Computed values

HISS predicts that a neutral Ni interstitial in trigonal BaSi2 in P-3m1 (54-atom cell) has a DOS near E_F (about ±0.4 eV) of 0.195 states/eV per atom.
HSE06 gives a (110)-oriented surface of ordered PbSe0.8Te0.2 in I4/mmm (12.4 Å thick film) a calculated E_g (direct) of 1.289 eV.
HSE06 gives the (110) surface of Fr3Bi in Fm-3m (6.6 Å film) (remark: doubtful: the gap is so narrow that the bands may be crossed or inverted) a calculated VBM–CBM gap of 0.13 eV.
WC predicts that Mg2 Pb8 S5 Se4 Te1 in Amm2 (remark: doubtful: it includes the strain energy of another functional's geometry) has an excess enthalpy over a mechanical mixture of I4mm Pb4MgS3Se2 and I4mm Pb4MgTe3Se2 of 22.08 meV/atom.
PBEsol gives the (010) surface of Sc5ZrP6 in C2/m (11.1 Å film) a DOS near E_F (about ±0.2 eV) of 0.253 states/eV per atom.
HSE06 gives the (010) surface of In2AlSb3 in Imm2 (20.3 Å film) an IP of 4.93 eV.
r²SCAN gives the point defect P_N in Ca1 N1 Ni1 in P4_2/mmc (substitution level 1/8) a lattice constant c of 7.125 Å, a mean dopant-site bond length (CN = 2) of 1.973 Å and a volume change per atom of 6.056 %.
HSE06 predicts that a (100)-oriented surface of Al5 Ba1 Zn2 in Immm (8.5 Å thick film) has a work function Φ of 3.67 eV.
SOGGA11-X gives Ga substituting for Al in Al2AsSb in I-42d (3.12% Ga) a calculated largest E_g near the Fermi energy of 3.524 eV and a calculated energy gap between occupied and unoccupied states of 3.524 eV.
optPBE-vdW gives the point defect As_Te (site 1 of 3) in Al1 Ba2 Te4 in P2_1/m (substitution level 1/16) (remark: doubtful: it includes the strain energy of another functional's geometry) a substitutional energy of 1.75 eV.
PBEsol predicts that the point defect P_O in tetragonal rutile SnO2 (x_P = 6.25%) has a total magnetic moment per cell of 0.926 μ_B and a highest spin magnetic moment among all atomic sites of 0.459 μ_B.
HSE06 predicts that Li4 S3 Se3 Si2 in P1 has a calculated VBM–CBM gap of 3.39 eV.
rev-vdW-DF2 predicts that the point defect Y_La in Br6 K2 La1 Rb1 in R3 (substitution level 1/4) (remark: doubtful: it includes the strain energy of another functional's geometry) has a substitutional energy of 0.28 eV.
HISS gives O6 Ta2 V1 in P4_2/mnm (remark: not the ground state) a calculated energy gap between occupied and unoccupied states of 2.391 eV and a highest spin magnetic moment among all atomic sites of 2.404 μ_B.
LDA predicts that a (100)-oriented surface of Cd1 Se1 in Pmmn (8.6 Å thick film) has an IP of 6.01 eV. As measured, Cd1 Se1 (P63mc) has an ionisation energy of 6.6 eV (photoemission threshold).
PBEsol predicts that Ga1 In2 Pt5 in Pbam has a formation enthalpy of -0.48 eV/atom.
HSE06 predicts that a neutral S vacancy in Hf4SeS in P-6m2 (24-atom cell) has a DOS near E_F (about ±0.4 eV) of 0.403 states/eV per atom.
LDA predicts that a (010)-oriented surface of In1 Y8 Zn2 in C2/m (7.7 Å thick film) has a DOS near E_F (about ±0.2 eV) of 1.347 states/eV per atom.
r2SCAN+D3(BJ) gives an atomically thin sheet of Al2 Se3 in P3m1 (3 ML) (remark: doubtful) a work function Φ of 6.77 eV.
PBEsol predicts that a (11-20)-oriented surface of Co2 Ni1 Pd3 in P3m1 (7.9 Å thick film) has a surface energy σ of 2.11 J/m^2.
r²SCAN predicts that Sb1 Te1 Ti1 in C2/m has an a-axis length of 6.823 Å, a lattice constant b of 13.06 Å and a lattice constant c of 3.767 Å.
WC gives a (10-10)-oriented surface of Pb1 S1 Se1 Sn1 in R-3m (4.8 Å thick film) (remark: doubtful: it includes the strain energy of another functional's geometry) a surface energy σ of 0.38 J/m^2.
r²SCAN gives a thin film exposing the (10-10) face of Al3 Cu1 Ni2 Y3 (slab thickness of about 12 Å, indexed in the ordered cell, Y atoms nearest the surface replaced with La) a work function Φ of 2.45 eV.
rMS-RPBEl gives the (100) surface of Au in C2/m (8.9 Å film) a work function Φ of 5.03 eV. In experiments on Au (fcc, Fm-3m), the work function is 5.22 eV (single crystal, (100) face).